Compound; Symmetry; System; Theory; Remark; Result; experiment
Mg6LuHf; #187; -; DFT (PBE); doubtful: it includes the strain energy of another functional's geometry; ΔHf 0.07 eV atom⁻¹; -
Ge2TeS; P4/mmm; -; rev-vdW-DF2; -; "polycrystalline shear modulus in the Voigt-Reuss-Hill approximation 40.04 GPa; aggregate Young's modulus Y (VRH) 96.37 GPa; elastic stiffness constant C11 107.5 GPa; elastic stiffness constant C12 51.15 GPa; elastic stiffness constant C13 4.02 GPa; elastic stiffness constant C33 154.0 GPa"; -
MnFe2Pt3Ni6; #25; -; DFT (PBE); -; "DOS within ~0.4 eV of EF 0.843 states/eV per atom; spin polarization ratio near the Fermi energy -33.56 %; largest single-site spin moment (m_max) 3.436 μ_B"; -
LaVO3; #221; -; HSEsol; not the ground state; calculated E_gap 0.00 eV; LaVO3 (perovskite, Pnma): optical gap 1.0 eV (approximate value)
LaMnTeO6; Cc; -; PBE+U; -; magnetic moment per atom 0.44 μB/atom; -
EuMnCoAs2; #119; uniaxial strain ε = +2.4% along [110]; DFT (PBEsol); -; "lattice parameter a 3.975 Å; cell parameter along the c axis 10.37 Å; crystallographic density Dx 8.431 g/cm3; mean nearest-neighbour distance 2.467 Å; smallest first-neighbour distance of europium 3.121 Å; longest Eu–neighbour distance in the first coordination sphere 3.266 Å"; -
RbAu4Cd6; #187; -; PET-OMat-S (machine-learned potential); -; volume per atom 23.9 Å³/atom; -
Mn2PdZn; P4/mmm; +2.4% biaxial strain in the (001) plane; DFT (PBEsol); not the ground state; magnetic moment per atom 1.95 μB/atom; -
SnGeS2; Pm; -; DFT (LDA); -; "transverse acoustic velocity vT in polycrystalline form 2.343 km s⁻¹; elastic Debye temperature θD 281.5 K"; -
CoNi2Cu2; #160; -; PET-OMat-S (machine-learned potential); -; "polycrystalline shear modulus in the Voigt-Reuss-Hill approximation 76.64 GPa; aggregate Young's modulus Y (VRH) 201.1 GPa; elastic stiffness constant C11 313.8 GPa; elastic stiffness constant C12 126.7 GPa; elastic stiffness constant C13 100.0 GPa; elastic stiffness constant C33 324.2 GPa"; -
La2Sb; #139; -1% (001) biaxial strain; DFT (PBE); -; "lattice parameter a 4.607 Å; cell parameter along the c axis 18.35 Å; crystallographic density Dx 6.816 g/cm3; mean nearest-neighbour distance 3.318 Å; smallest first-neighbour distance of antimony 3.349 Å; longest Sb–neighbour distance in the first coordination sphere 3.417 Å"; unstrained La2Sb (I4/mmm): a = 4.629, c = 18.098 Å (diffraction), density 6.87 g/cm³ (298 K, X-ray density)
FeNi3; Pmmm; -; WC; -; volume per atom 10.7 Å³/atom; FeNi3 (Pm-3m): volume 11.14 Å³/atom (diffraction)